Simulation summary

[DFT (PBEsol)] tetragonal CaC2, [110] axis strained uniaxially by -3%: V/N = 15.0 Å^3/atom; vs observed: unstrained CaC2 (P-1): volume 16.32 Å³/atom (diffraction)
[PET-OMAD-S (machine-learned potential)] D022 Al3Nb: V/N = 15.7 Å^3/atom
[PET-MAD-S 1.6 (machine-learned potential)] hcp Sr: V/N = 57.2 Å^3/atom; vs observed: Sr (Fm-3m): volume 56.32 Å³/atom (diffraction)
[DFT (r2SCAN)] MgCu2-type Mo2Hf: V/N = 17.9 Å^3/atom; vs observed: volume 17.90 Å³/atom (diffraction)
[DFT (LDA)] rock-salt KH: V/N = 20.4 Å^3/atom; vs observed: volume 23.15 Å³/atom (diffraction)
[DFT (LDA)] wurtzite BP (P63mc), at 3 GPa: V/N = 11.2 Å^3/atom; vs observed: BP (F-43m) at ambient pressure: volume 11.77 Å³/atom (diffraction)
[DFT (LDA)] CrB-type NiB, under an applied pressure of 9 GPa: V/N = 7.4 Å^3/atom; vs observed: NiB (Cmcm) at ambient pressure: volume 8.02 Å³/atom (diffraction)
[PBE+D3(BJ)] rock-salt BaS (Fm-3m): V/N = 32.5 Å^3/atom; vs observed: volume 32.58 Å³/atom (diffraction)
[DFT (PBE)] TiRhAl2 (P4/mmm): V/N = 15.1 Å^3/atom
[DFT (PBEsol)] zirconium titanium germanide (ZrTiGe2) (R-3m): V/N = 18.3 Å^3/atom
[PET-OMat-S (machine-learned potential)] B2 AgLi, -1% (110) biaxial strain: V/N = 15.9 Å^3/atom; vs observed: unstrained AgLi (Pm-3m): volume 15.90 Å³/atom (diffraction)
[DFT (LDA)] GaAlP2 (P-4m2): V/N = 20.1 Å^3/atom